r²SCAN run on In2SnY [P4/mmm] finished: volume per atom = 25.1 Å^3/atom
r²SCAN run on beta-moly disilicide finished: volume per atom = 13.3 Å^3/atom; vs experiment: MoSi2 (I4/mmm): volume 13.42 Å³/atom (diffraction)
r²SCAN run on CaIrZn3 [P4/nmm] finished: volume per atom = 19.2 Å^3/atom
r2SCAN+rVV10 run on C36H28Fe3N10S2 [P-1] finished: volume per atom = 10.2 Å^3/atom
r²SCAN run on K3NpO6Sr2 [C2/m] finished: volume per atom = 17.5 Å^3/atom
r²SCAN run on V2Ru3Rh3 [Pmmm] finished: volume per atom = 13.4 Å^3/atom
r²SCAN run on Ga7Pd5Y [Imm2] finished: volume per atom = 16.3 Å^3/atom
r²SCAN run on Co2CuPd6 [Fmmm] finished: volume per atom = 13.9 Å^3/atom
r2SCAN+U run on CaCo4O8 [C2/m] finished: volume per atom = 11.5 Å^3/atom
r2SCAN+rVV10 run on HfMgNa2Te4 [P2/m] finished: volume per atom = 28.4 Å^3/atom
r²SCAN run on Ca4K2O16Si4U [P-1] finished: volume per atom = 14.5 Å^3/atom; vs experiment: volume 14.45 Å³/atom (296 K, diffraction)
r2SCAN+U run on Br2I4PuTl2 [P-1] finished: volume per atom = 42.2 Å^3/atom
r²SCAN run on Ga4Ni6Y [P-6m2] finished: volume per atom = 13.5 Å^3/atom
r2SCAN+rVV10 run on SiTe3Tl3 [P-1] finished: volume per atom = 33.3 Å^3/atom
r²SCAN run on Ta3Co4B7 [Cmcm] finished: volume per atom = 9.1 Å^3/atom
r2SCAN+U run on BiO10V5 [P1] finished: volume per atom = 11.4 Å^3/atom